Simulation summary

trigonal Ga6N2P3As (No. 156)
functional: MACE-MPA-0 (machine-learned potential)
V/N: 18.1 Å³/atom

trigonal Ba3Ga3Ge2SbO14 (No. 150)
functional: HSE06
V/N: 14.6 Å³/atom

rhombohedral tungsten tantalum vanadium carbide (W2TaVC4) (No. 166)
functional: HSE06
V/N: 10.1 Å³/atom

tetragonal Ta-Nb-Cu-Ru compound TaNbCu3Ru3 (No. 99)
functional: HSE06
V/N: 14.1 Å³/atom

tetragonal NaPbTeF (No. 129), external pressure of 6 GPa
functional: PBEsol
V/N: 21.3 Å³/atom

BAl3N3P (Amm2)
functional: PET-OMat-S (machine-learned potential)
V/N: 11.3 Å³/atom

triclinic bismuth tin selenide (Bi2SnSe5) (No. 1)
functional: optB88-vdW
V/N: 34.3 Å³/atom

elpasolite Cs2LiLuCl6
functional: optB88-vdW
V/N: 27.8 Å³/atom

wolframite InTaO4 (P2/c), +1% biaxial strain in the (001) plane
functional: HSE06
V/N: 12.2 Å³/atom
lab value: unstrained InTaO4 (P2/c): volume 11.98 Å³/atom (diffraction)

dolomite-type SrMgC2O6, -2% (0001) biaxial strain
functional: SevenNet-l3i5 (machine-learned potential)
V/N: 11.7 Å³/atom

palmierite-type Sr3V2O8, -2.4% (0001) biaxial strain
functional: PBEsol
V/N: 13.4 Å³/atom
lab value: unstrained Sr3V2O8 (R-3m): volume 14.10 Å³/atom (diffraction)

tetragonal Pt-Ni-Co compound PtNi2Co3 (No. 123)
functional: MACE-MPA-0 (machine-learned potential)
V/N: 11.9 Å³/atom

orthorhombic molybdenum germanide (MoGe) (No. 63)
functional: PET-OMat-S (machine-learned potential)
V/N: 15.7 Å³/atom

monoclinic CuAlSeS (No. 9)
functional: r2SCAN+SOC
V/N: 19.9 Å³/atom

tetragonal Co3NiTe4O4 (No. 107)
functional: PBEsol
V/N: 17.3 Å³/atom

L12 Fe3Pt (Pm-3m), -2.4% biaxial strain in the (110) plane
functional: PBEsol
V/N: 12.1 Å³/atom
lab value: unstrained Fe3Pt (Pm-3m): volume 14.49 Å³/atom (diffraction)